cubic Rh2AuGe in Fm-3m | HSE06 | volume: 15 Å³ per atom
trigonal ZrPd2O6 in P-31m | MACE-MPA-0+D3(BJ) (machine-learned potential) | volume: 12 Å³ per atom
cubic Ti6AgAu in Pm-3 | HSE06 | density of states within about 0.2 eV of the Fermi level: 0.522 states/eV per atom
NbCr6Mo in P4/mmm | PBEsol | density: 8.317 g/cm³ | mean distance to the nearest neighbour: 2.527 Å | lattice constant a: 4.133 Å | lattice constant c: 5.854 Å | mean distance from the Cr site to its 8 nearest neighbours: 2.532 Å
Pt4NiCu5 in P4/mmm, +2% biaxial strain in the (001) plane | r2SCAN (remark: doubtful) | density of states within about 0.2 eV of the Fermi level: 0.856 states/eV per atom | spin polarisation near the Fermi level: -25.25 % | largest spin moment on one atom: 0.564 μB
hexagonal La5Sb3 in P6_3/mcm | LDA (remark: doubtful: it includes the strain energy of another functional's geometry) | formation energy: -1.0 eV per atom; vs experiment: formation enthalpy -853.7 kJ/mol (300 K, direct-reaction isoperibol calorimetry)
monoclinic lead zirconate in P2_1/m | r2SCAN | shear modulus (Hill average): 46.88 GPa | Young's modulus (Hill average): 121.5 GPa | Poisson's ratio (Hill average): 0.296 | longitudinal speed of sound in a polycrystal: 4.438 km/s | transverse speed of sound in a polycrystal: 2.388 km/s
trigonal CsCuGeF6 in P312 | PBE0 | volume: 19 Å³ per atom
tetragonal ZnAc2O4 in I4/mmm, +1% equibiaxial strain in (001), other strain components zero | PBEsol | electron effective mass: 0.49 electron masses
tetragonal Mn2Pt3Al in P4mm | WC | density of states within about 0.2 eV of the Fermi level: 0.604 states/eV per atom | spin polarisation near the Fermi level: 25.65 % | largest spin moment on one atom: 3.493 μB
tetragonal ZrCrGe in I4/mmm | PBEsol+DMFT (remark: not the ground state) | largest lasting moment of a d shell in the paramagnet: 0.701 μB | largest instantaneous moment of a d shell: 2.118 μB | mass enhancement of the quasiparticles: 1.556
triclinic Pt3Ni2 in P-1, ↑↓↑↓ spin stacking of (100) planes | vdW-DF2 | magnetic moment: 0.0 μB per atom
orthorhombic Ca3AlN3 in Cmcm | r2SCAN | hole mass (harmonic mean over directions): 0.970 m_e
hexagonal Ti4GeC2P in P-6m2 | PBEsol+DMFT | largest lasting moment of a d shell in the paramagnet: 0.068 μB | largest instantaneous moment of a d shell: 1.558 μB | mass enhancement of the quasiparticles: 1.105
tetragonal SrMoNO2 in P4/mmm | PET-OMAD-S (machine-learned potential) (remark: without LO-TO splitting) | highest zone-center phonon: 623 cm⁻¹
Ta2Re4W in C2/m | HSE06 | theoretical band gap: 0.0 eV
tetragonal ZnTaNi2 in P4/mmm | r2SCAN+rVV10 | volume: 13 Å³ per atom
monoclinic NaBe4As2P in C2/m | r2SCAN | hole mass (harmonic mean over directions): 0.362 m_e
tetragonal VFe2Ni5 in I4/mmm | PBEsol (remark: doubtful) | volume: 11 Å³ per atom
Ag5BiO5 in C2/m | MACE-MPA-0 (machine-learned potential) | lowest optical phonon at the zone centre (negative if imaginary): -59.02 cm⁻¹
tetragonal Ir4HgGa3 in P4/mmm | SCAN+rVV10 | formation energy: -0.1 eV per atom
β-gallium selenide, +2% strain along the [11-20] axis, no transverse cell relaxation | r2SCAN+D3(BJ) | energy relative to the unstrained cell: 2.882 meV/atom | uniaxial stress, positive in tension: 1.955 GPa
rhombohedral ZnAl4Sb4Te in R3m | PET-OMAD-S (machine-learned potential) | volume: 29 Å³ per atom
orthorhombic Hf2FeCoNi2GaAl in Pmm2 | PBEsol | theoretical band gap: 0.0 eV
monoclinic TaTi3Al8 in Cm | r2SCAN | mean distance from the Ta site to its 12 nearest neighbours: 2.830 Å
Ba3Ta2CrO9 in P-3m1, +2% uniaxial strain along [0001] | r2SCAN (remark: doubtful) | spin polarisation near the Fermi level: -57.62 %
KBi2NbO6 in C2/m | PBEsol | theoretical smallest direct gap: 3.091 eV
trigonal Hf2SnV2Se10 in P-3m1 | r2SCAN+rVV10 | magnetic moment: 0.1 μB per atom
tetragonal ordered Hf0.5Ti0.5O2 in P-42_1m, ε_biax = -0.5% in the (001) plane | PET-OMat-S (machine-learned potential) | energy relative to the unstrained cell: 0.634 meV/atom | mean in-plane stress, positive in tension: -1.738 GPa
monoclinic AuAg4CuSn4 in Pm, ε_biax = -0.5% in the (100) plane | PBEsol | volume: 21 Å³ per atom
trigonal Ga2NSb in P3m1, P = 10 GPa | PBEsol | theoretical band gap: 0.0 eV
rhombohedral ordered Mg0.25Cd0.25Zn0.5O in R3m, uniaxial strain ε = -1% along [0001] | MACE-MPA-0 (machine-learned potential) | energy relative to the unstrained cell: 0.659 meV/atom | uniaxial stress, positive in tension: -1.572 GPa